Al₄PAsSb₂ (Cm, No. 8), (100) biaxial strain, ε = -1%; DFT (PBEsol) (remark: doubtful); m_e*: 0.13 m_e
HInO2 (Pmn21), -2.4% biaxial strain in the (001) plane; DFT (PBEsol); m_e*: 0.23 m_e
Zn₃Ba₂O₅ (Immm, No. 71), at 4 GPa; DFT (PBE); lattice parameter a: 3.628 Å; b-axis lattice constant: 4.273 Å; c-axis lattice parameter: 18.55 Å; crystal density: 6.363 g/cm^3; average nearest-neighbor distance: 2.163 Å; average nearest-neighbor distance at the 8-coordinate Ba site: 2.818 Å
ZnSe, (001) biaxial strain, ε = -2%; DFT (PBEsol); V/N: 22.0 Å3/atom; vs experimental value: unstrained ZnSe (F-43m): volume 22.76 Å³/atom (diffraction)
Ti₃C₂Ge MAX phase; DFT (PBE) (remark: doubtful: it includes the strain energy of another functional's geometry); enthalpy of formation: -0.88 eV/atom
Au3Ag3Sn2 (P-6m2); MACE-MPA-0 (machine-learned potential); arithmetic mean of the Voigt and Reuss shear moduli: 11.82 GPa; VRH-averaged elastic modulus E: 33.68 GPa; C11: 85.94 GPa; C12: 67.21 GPa; C13: 67.79 GPa; C33: 95.68 GPa
MoW₃O₁₂ (P4, No. 75), under biaxial strain of -3% in the (100) plane, other dimensions fixed; DFT (PBEsol); average nearest-neighbor distance: 1.817 Å; shortest Mo nearest-neighbour distance: 1.733 Å; longest Mo bond length in the first coordination shell: 1.893 Å
WMoS3Se (P3m1), +1% biaxial strain in the (0001) plane; rev-vdW-DF2; m_e*: 0.60 m_e
AuLi₂F₅ (Cmcm, No. 63); r2SCAN+D4+SOC (remark: doubtful); m_e*: 2.24 m_e
SnGeO4 (Cmmm), -0.5% biaxial strain in the (001) plane; DFT (PBEsol); lattice parameter a: 6.419 Å; b-axis lattice constant: 6.529 Å; c-axis lattice parameter: 3.071 Å; crystal density: 6.589 g/cm^3; average nearest-neighbor distance: 1.924 Å; shortest O nearest-neighbour distance: 1.873 Å
GeSi₂O₆ (C2, No. 5), under uniaxial strain of -1.6% in the [001] direction; rigid-ion Morse (force field); V/N: 13.6 Å3/atom
Pt₆GeSi (P4/mmm, No. 123), at 1.5 GPa; DFT (PBEsol); V/N: 14.6 Å3/atom
rhombohedral TiBaO₃, at 5 GPa; PET-OMAD-S (machine-learned potential); V/N: 12.3 Å3/atom; vs experimental value: TiBaO3 (R3m) at ambient pressure: volume 12.84 Å³/atom (diffraction)
SnMgGe₂O₇ (C2, No. 5); HSE06@PBE; calculated energy band gap: 4.54 eV
AlMoC (P31m); PET-MAD-S 1.6 (machine-learned potential); enthalpy of formation: -0.01 eV/atom
perovskite TaKO₃, (001) biaxial strain, ε = +0.8%; GW (G0W0 from LDA); calculated energy band gap: 3.52 eV; vs experimental value: unstrained TaKO3 (Pm-3m): band gap 3.5 eV (powder, diffuse reflectance)